Computed values

Calculations on CaTlAlN2 [Cm] with GGA-PBE yield a calculated bandgap energy of 1.42 eV.
Calculations on Ge1 O6 Si2 [No. 5] (uniaxial strain ∥ [100]: +1.2%) with HSE yield a calculated bandgap energy of 6.47 eV.
Calculations on a sheet of ZrSnSe4 (+2.4% uniaxial strain in its plane, at right angles to a shortest lattice vector, other dimensions held) with GGA-PBEsol yield a calculated bandgap energy of 0.00 eV.
Calculations on Pb2 Se6 Sn1 Ti1 [No. 25] with r2SCAN+rVV10 yield a calculated bandgap energy of 0.00 eV.
Calculations on ordered Rb0.5Li0.5F [No. 15] (uniaxial strain ∥ [100]: +1%) with HSE06@PBE yield a calculated bandgap energy of 8.62 eV.
Calculations on Ir2Cu3Al3 [P-6m2] (at 6 GPa) with GGA-PBE yield a calculated bandgap energy of 0.00 eV.
Calculations on As4 B1 V1 Zn2 [No. 82] with GGA-PBEsol yield a calculated bandgap energy of 0.00 eV.
Calculations on rhombohedral chromic chloride with LDA yield a calculated bandgap energy of 1.35 eV. In experiments on it, the optical gap is 1.76 eV (single crystal, low-temperature absorbance).